Simulation summary

crystal; symmetry; system; method; remark; result; expt.
CsRbI2; -; (11-20) film, about 11 Å thick ({110} on the underlying cubic axes), with Tl for the outermost Rb; GGA-PBE; -; ionisation energy 5.34 eV; -
yttrium niobate(010); P2/c; 10.8 Å thin film; PW91; doubtful: it includes the strain energy of another functional's geometry; surface formation energy 1.21 J/m²; -
CrSi2-type tantalum digermanide; -; -; GGA-PBE; -; cell volume per atom 16.4 Å³ per atom; volume = 15.79 Å³/atom (diffraction)
boron nitride; P-6m2; neutral N vacancy (site 1 of 2), 48 atoms per supercell; rev-vdW-DF2; doubtful: the moment doesn't fit the electron count, so bands are partly filled on this k-mesh; "net spin magnetization integrated over the cell 0.854 μ_B; maximum site-projected spin moment 0.081 μ_B"; -
rhombohedral tungsten disulphide; -; two-dimensional (2D) nanosheet, 2 monolayers; GGA-PBE; doubtful; EA 3.66 eV; -
InAlAsSb(11-20); P3m1; 6.5 Å thin film; LDA; -; EA 4.47 eV; -
ThCr2Si2-type BaNi₂As₂(100); -; 4.2 Å thin film; GGA-PBE; -; calculated bandgap energy 0.00 eV; bulk BaNi2As2 (I4/mmm): band gap = 0 eV (metallic, no gap)
ordered Sn₀.₂Si₀.₃Ge₀.₅; I-4m2; neutral Ge vacancy (site 1 of 3), supercell size: 30 atoms, reference: pure elements; GGA-PBE; -; E_form 3.18 eV; -
TaWMo; P3m1; (11-20) surface, 9.1 Å film; GGA-PBEsol; doubtful: it includes the strain energy of another functional's geometry; surface formation energy 3.19 J/m²; -
L21 Co₂ZnGe(110); -; 4.0 Å thin film; GGA-PBE; -; electron work function 4.72 eV; -
rutile TiO2; P42/mnm; (100) surface, 6.9 Å film; r²SCAN; -; ionisation energy 8.20 eV; TiO2 (P42/mnm): ionisation energy = 7.67 eV (single crystal, (110) face, UPS work function plus XPS valence-band edge)
ordered Mg₀.₂₅Zn₀.₇₅O(010); Amm2; 7.9 Å thin film; MACE-MPA-0+D3(BJ) (machine-learned potential); -; surface formation energy 2.62 J/m²; -
ordered Cd₀.₅Zn₀.₅Te; P3m1; -; GGA-PBE; -; enthalpy of formation -0.43 eV atom⁻¹; -
titanium molybdenum nitride (TiMoN₂); P-3m1; neutral interstitial B atom, supercell size: 36 atoms, reference: pure elements; r²SCAN; -; E_form 2.36 eV; -
NbMoSSe₃; P3m1; neutral Se vacancy (site 1 of 3), 24 atoms per supercell; PBE+D3(BJ); -; N(E) within ~0.4 eV of EF 0.290 states/eV per atom; -
WRuO4; P-421m; -; r²SCAN; -; cell volume per atom 10.8 Å³ per atom; -
Cd5S3SeTe; R3m; I substituting for Te, 1 in 4; GGA-PBEsol; -; "a-axis length 4.251 Å; cell parameter along the c axis 52.55 Å; mean distance between the dopant and its 4 nearest neighbours 2.973 Å; relative variation of the volume per atom 1.152 %"; -
AlN; F-43m; (110) surface, 4.7 Å film; HSE06@PBE; -; EA 3.19 eV; AlN (wurtzite, P63mc): electron affinity = 1.9 eV (298 K)
calcium magnesium germanide (CaMgGe); F-43m; -; SevenNet-l3i5 (machine-learned potential); -; cell volume per atom 26.2 Å³ per atom; -
Fe₅PtNi₄ intermetallic; Pmmm; (110) slab, 4.2 Å thin film; r²SCAN; doubtful: it includes the strain energy of another functional's geometry; surface formation energy 2.19 J/m²; -
TiNiGeSi(100); Pmn2₁; 3.8 Å thin film; GGA-PBEsol; -; surface formation energy 1.45 J/m²; -
In₄AlP₃As₂(11-20); R3m; 8.3 Å thin film; HSE03; -; calculated bandgap energy 1.74 eV; -
Nb₂W₃ intermetallic; I4/mmm; neutral W-on-Nb antisite, 25-atom host supercell, W-rich regime; LAK; doubtful: it includes the strain energy of another functional's geometry; E_form -0.18 eV; -
ordered AlP₀.₂As₀.₈(100); Imm2; 6.0 Å thin film; HSE06+D3(BJ); -; ionisation energy 5.85 eV; -